First-principles data

- YbHf2H7 in I4mm: DFT (r2SCAN) L* value 70, color coordinate a* 1, b* (CIELAB color) 4, chroma (C*_ab) 4
- Ni1 Zn6 Zr2 in P-3m1, #164: DFT (r2SCAN) reflectivity (450 nm) 55 %, reflectivity (550 nm) 56 %, reflectivity (633 nm) 55 %, reflectivity (650 nm) 55 %
- Li2 Mg2 Pd1 Pt1 Sn2 in P-4m2, #115: DFT (r2SCAN) average volume per atom 16.8 Å^3/atom
- F8 Fe1 Pd2 in C2/m, #12: r²SCAN+U net spin moment 0.00 Bohr magnetons per atom
- Ga1 Mn3 Ti2 in P63/mmc, #194: DFT (r2SCAN) EFG tensor eigenvalue V_zz for Ti 1.26 ×10²¹ V/m², EFG asymmetry (Ti) 0.36, magnitude of e²qQ/h at the Ti site 7.50 MHz, highest NQR transition frequency for Ti 1.59 MHz, EFG tensor eigenvalue V_zz for Mn 3.16 ×10²¹ V/m², EFG asymmetry (Mn) 0.65
- Bi2 Hg1 O6 Pd1 in R3, #146: DFT (r2SCAN) occupation n_6s per Bi atom 1.8, barycentre of the filled part of the Bi 6s band referenced to the valence band edge E_v -8.76 eV, occupation n_6p per Bi atom 1.4, barycentre of the filled part of the Bi 6p band referenced to the valence band edge E_v -3.84 eV, occupation n_5d per Hg atom 9.8, barycentre of the filled part of the Hg 5d band referenced to the valence band edge E_v -5.89 eV
- Ca2 Sn1 Zn2 in Cmmm, #65: DFT (r2SCAN) average volume per atom 23.6 Å^3/atom
- Ag1 Bi2 Se5 Sn1 in Cmc21, #36: r²SCAN+rVV10 occupation n_4d per Ag atom 9.8, centroid of the occupied Ag 4d PDOS (E_F = 0) -3.77 eV, occupation n_6s per Bi atom 1.9, centroid of the occupied Bi 6s PDOS (E_F = 0) -10.95 eV, occupation n_6p per Bi atom 2.3, occupation n_5s per Sn atom 1.6
- Br2 Ce2 N1 S1 in Pmc21, #26: r²SCAN+rVV10 EFG tensor eigenvalue V_zz for N -1.17 ×10²¹ V/m², EFG asymmetry (N) 1, magnitude of e²qQ/h at the N site 0.576 MHz, highest NQR transition frequency for N 0.576 MHz, EFG tensor eigenvalue V_zz for S 1.29 ×10²¹ V/m², EFG asymmetry (S) 0.35
- Cu1 Hf3 O1 in Cmcm, #63: DFT (r2SCAN) (remark: metallic, and in good metals electrons carry most of the heat) ratio of bulk to shear moduli (K/G) 2.05, longitudinal sound velocity 4.65 km/s, transverse elastic wave velocity v_t 2.53 km/s, mean acoustic wave velocity 2.82 km/s, characteristic Debye temperature Θ 335 K, minimal lattice thermal conductivity (k_min) 0.86 W/m·K
- B2 Ca1 F8 in C2/m, #12: r²SCAN+rVV10 average volume per atom 10.8 Å^3/atom; vs experimental value: B2 Ca1 F8 (Pbca): volume 12.56 Å³/atom (diffraction)
- Ba3Bi2Sb4 in C2/m, 121Sb Mössbauer spectrum: r²SCAN+rVV10 average isomer shift relative to InSb -1.95 mm/s
- Cs1 Mo1 O8 P2 in P21/c, #14: r²SCAN+U stiffness coefficient c46 -2.1 GPa
- Cd2 Rb2 Se1 Te2 in C2/m, #12: r²SCAN+rVV10 hole effective mass along [010] 0.39 m_e, m_h* (18° from c*) 2.6 m_e, effective mass of holes at 18° to the a-axis 20 m_e
- Y3MgIr2PdZn2 in Amm2: DFT (r2SCAN) avg. Bader charge (Y) 1.68 e, avg. Bader charge (Mg) 1.45 e, avg. Bader charge (Ir) -2.27 e, avg. Bader charge (Pd) -1.71 e, avg. Bader charge (Zn) -0.12 e
- C12H12CdN4O5S in P-1: r²SCAN+rVV10 elastic shear modulus 4.8 GPa, Young modulus 13.0 GPa, Poisson's ratio ν 0.36, crystal density 1.94 g/cm^3, inverse volume compressibility 14.0 GPa, universal elastic anisotropy index 7.8